## LiMgAgSn [F-43m]
r2SCAN meta-GGA results
remark: doubtful: it includes the strain energy of another functional's geometry
E_form: -0.25 eV per atom

## Ti2MoRu [P4/mmm]
DFT (PBEsol) results
E_form: -0.42 eV per atom

## NbW3 [Pm-3m]
DFT (PBE) results
E_form: 0.51 eV per atom

## CaGaO [P4/nmm]
r2SCAN meta-GGA results
E_form: -1.88 eV per atom

## TiSiC2 [P-4m2]
r2SCAN meta-GGA results
remark: doubtful: it includes the strain energy of another functional's geometry
E_form: -0.19 eV per atom

## ordered Rb0.75K0.25F [Pm-3m]
rSCAN results
E_form: -2.85 eV per atom

## Mo2CSi [P-6m2]
DFT-LDA results
E_form: -0.17 eV per atom

## HfZrSiN3 [I4mm]
r2SCAN meta-GGA results
E_form: -1.14 eV per atom

## TiWRuC [P63mc]
DFT-LDA results
E_form: -0.37 eV per atom

## AgBiS2 (silver bismuth disulfide) [R-3m]
PET-OMAD-S (machine-learned potential) results
E_form: -0.27 eV per atom
experimental value: AgBiS2 (phase not stated): formation enthalpy -118.6 kJ/mol (298 K, EMF)

## ZrGa2Al [Fm-3m]
AM05 results
E_form: -0.08 eV per atom

## TaMoC2 [P-3m1]
r2SCAN meta-GGA results
E_form: -0.14 eV per atom

## TaNbSi [P3m1]
MACE-MPA-0 (machine-learned potential) results
E_form: -0.02 eV per atom

## ScAuGe [P63mc]
r2SCAN meta-GGA results
E_form: -0.80 eV per atom

## WNbC2 [Pmm2]
revPBE results
remark: doubtful: it includes the strain energy of another functional's geometry
E_form: -0.17 eV per atom

## CuAl2-type AgIn2
r2SCAN meta-GGA results
E_form: -0.04 eV per atom

## LuAuGe [P6_3mc]
r2SCAN meta-GGA results
E_form: -0.83 eV per atom

## TiTaCN [P4/mmm]
DFT-LDA results
E_form: -1.37 eV per atom

## HfTi2CN2 [P3m1]
DFT (PBE) results
E_form: -1.46 eV per atom

## tetragonal lead titanium oxide
LAK results
E_form: -2.69 eV per atom
experimental value: formation enthalpy -286.5 kcal/mol (distorted CaTiO3 type, 298 K)

## CaMgSi2O6 [R-3]
DFT (PBE) results
E_form: -2.74 eV per atom
experimental value: CaMgSi2O6 (diopside, C2/c): formation enthalpy -3201.5 kJ/mol (298 K)

## B2 ScIr [Pm-3m]
LAK results
E_form: -1.21 eV per atom
experimental value: formation enthalpy -180 kJ/mol (give or take 0.031, by direct synthesis calorimetry)

## CuAu-ordered Ga0.5Al0.5N [P-4m2]
DFT (PBEsol) results
E_form: -1.04 eV per atom

## InSn3 [I4/mmm]
DFT (PBEsol) results
E_form: -0.01 eV per atom